Calculated properties

Calculations on Sn4AsIBr4 [Cm] with r²SCAN yield an atomic volume of 35.0 A^3/atom.
Calculations on LaInSe3 [P21/m, #11] with PBEsol yield an atomic volume of 28.7 A^3/atom.
Calculations on TiIr2In [Fm-3m, #225] with r²SCAN yield an atomic volume of 15.9 A^3/atom.
Calculations on Hg2Cd3S2Te3 [Imm2, #44] with Stillinger-Weber (force field) yield an atomic volume of 30.0 A^3/atom.
Calculations on PtPdAgZn [Pmmm, #47] with r²SCAN yield an atomic volume of 15.1 A^3/atom.
Calculations on Rb2SrSe2O8 [R-3m, #166] with MS1 yield an atomic volume of 16.9 A^3/atom.
With WC, we obtain for Ti3GaC2 MAX phase an atomic volume of 12.3 A^3/atom.
With HSE06, we obtain for BaAu2Sb2 [P21/m, #11] an atomic volume of 26.6 A^3/atom.
With HSE06, we obtain for Pb2HgSn3Se6 [C2/m, #12] ([010] axis strained uniaxially by -2%) an atomic volume of 27.9 A^3/atom.
With SevenNet-0 (machine-learned potential), we obtain for zinc-blende CdSe (-1.5% biaxial strain parallel to (111)) an atomic volume of 29.5 A^3/atom. As measured, unstrained CdSe (P63mc) has a volume of 28.05 Å³/atom (diffraction).
With LDA, we obtain for LaCr2Si2C [P4/mmm] (-1% uniaxial strain along [001]) an atomic volume of 13.8 A^3/atom.
Calculations on PbSiC [Cm, #8] with r2SCAN+SOC yield an atomic volume of 22.6 A^3/atom.